Calculated properties

Ir₂NiCuAl₄ in Cmmm, orthorhombic, +2.4% uniaxial strain along [010] | PBE | near-Fermi-level density of states (DOS, window half-width ≈ 0.2 eV): 0.337 states/eV per atom | E_strain: 2.457 meV per atom | applied uniaxial stress (σ > 0 for tension): 2.200 GPa
germanium(II) sulfide (GeS), two-dimensional (2D) nanosheet, -0.5% biaxial strain in its plane | HSE06@PBE | ionization energy: 5.4 eV
hexagonal cadmium(II) sulfide | PBE | wavenumber of the lowest-lying optical phonon at the Brillouin zone centre (negative if imaginary): 43.06 cm⁻¹
CoRhAl₂ in P4/mmm, tetragonal | PBE | enthalpy of formation: -0.8 eV atom⁻¹
ZrMoN₂ in P6̄m2, hexagonal | LDA | near-Fermi-level density of states (DOS, window half-width ≈ 0.2 eV): 0.438 states/eV per atom | avg. Fermi velocity v_F: 2.442 10⁵ m/s
CoPt2Si6 in P-3m1 | PBE | enthalpy of formation: -0.4 eV atom⁻¹
Li₂PtIn in F4̄3m, cubic | PBE | volume per atom: 16 A^3/atom
VWS₂Se₂ in P3m1, trigonal, on the lattice of TaWS2Se2 | r2SCAN+rVV10 | near-Fermi-level density of states (DOS, window half-width ≈ 0.2 eV): 0.138 states/eV per atom | spin polarisation of the electronic states near the Fermi level: -30.57 % | largest atomic spin magnetic moment: 1.078 Bohr magnetons
ruthenium metal (Ru), -3.6% biaxial strain in the (11-20) plane | EAM (force field) (remark: without LO-TO splitting) | ω_max(Γ): 270 cm⁻¹
YInSi₂O₇ in C2, monoclinic, -2% uniaxial strain along [001] | PET-OMat-S (machine-learned potential) | volume per atom: 13 A^3/atom
SnWO₅ in Cc, monoclinic, at 6 GPa | PBEsol (remark: doubtful) | orientationally averaged effective hole mass (harmonic average): 5.440 m0
BiSbSeTe₂, two-dimensional (2D) nanosheet, +0.8% uniaxial strain in its plane, at right angles to a shortest lattice vector | RPBE+D3 | electron effective mass: 0.10 m0
MoSeTe, two-dimensional (2D) nanosheet | PBEsol | enthalpy of formation: -0.5 eV atom⁻¹
MnBr2 in C2/m | rVV10 | volume per atom: 27 A^3/atom
Si7C3 in Imm2, at 4 GPa | PET-OMat-S (machine-learned potential) | volume per atom: 14 A^3/atom
MgZnSiO₄ in C2/m, monoclinic, -3% uniaxial strain along [010], other dimensions held | GLLB-SC (remark: doubtful) | orientationally averaged effective hole mass (harmonic average): 1.675 m0
PtTi in Pm3̄m, cubic, on the lattice of NiTi | PBEsol | near-Fermi-level density of states (DOS, window half-width ≈ 0.2 eV): 1.215 states/eV per atom | avg. Fermi velocity v_F: 4.605 10⁵ m/s
Al2Cu in C2/m | WC | near-Fermi-level density of states (DOS, window half-width ≈ 0.2 eV): 0.306 states/eV per atom
ordered Ge₀.₂₅Si₀.₇₅ in P4̄m2, tetragonal | vdW-DF-cx | Debye temperature derived from elastic moduli: 512.1 K
ordered Sn₀.₅Ge₀.₅ in I2₁2₁2₁, orthorhombic, -2.4% biaxial strain in the (001) plane, other dimensions held | GFN1-xTB (tight binding) | E_strain: 15.06 meV per atom | mean in-plane stress σ_∥ (positive = tensile): -3.658 GPa
Zr2Zn in I4/mmm | PBE (remark: doubtful) | ρλ product along [001]: 13.21 10⁻¹⁶ Ω m²
Ta₂W₃Ge₅Si₅ in Cm, monoclinic | PET-OMAD-S (machine-learned potential) | bulk modulus: 185 GPa
Sr₂PtTeO₆ in I4/m, tetragonal, at 4 GPa | PBE | cell length a: 5.702 angstrom | unit-cell edge length c: 8.317 angstrom | density ρ: 7.295 g/cm³ | average nearest-neighbor distance: 2.168 angstrom | minimum distance from Sr to its nearest neighbors: 2.596 angstrom | longest Sr bond length in the first coordination shell: 2.851 angstrom
ordered Cs₀.₅K₀.₅Cl in R3̄m, rhombohedral, at 2 GPa | PET-OMAD-S (machine-learned potential) | volume per atom: 32 A^3/atom
Cu₂AgSn₂ in P3m1, trigonal | SevenNet-l3i5 (machine-learned potential) (remark: without LO-TO splitting) | ω_max(Γ): 157 cm⁻¹
PbHgSeTe in P4/mmm, tetragonal, at 4 GPa | PBEsol | volume per atom: 26 A^3/atom
CdV2O6 in C2/m | PBE (remark: doubtful) | electron effective mass: 3.97 m0
Ti₂NbMoSi₄ in Pmm2, orthorhombic | PET-OMAD-S (machine-learned potential) (remark: without LO-TO splitting) | ω_max(Γ): 436 cm⁻¹
iridium dioxide (IrO₂) in P4₂/mnm, tetragonal | optB88-vdW (remark: without LO-TO splitting) | ω_max(Γ): 737 cm⁻¹; vs measured: highest zone-centre phonon 752 cm⁻¹ (rutile, Raman scattering)
NbRuCoNi in Pmmm, orthorhombic | r2SCAN | magnetization M: 0.4 Bohr magnetons per atom
TaPbSe2 in P-6m2 | r2SCAN | near-Fermi-level density of states (DOS, window half-width ≈ 0.2 eV): 0.392 states/eV per atom | avg. Fermi velocity v_F: 5.521 10⁵ m/s
Ga₅Al₃N₃As₅ in P3m1, trigonal | PET-OMAD-S (machine-learned potential) | bulk modulus: 87 GPa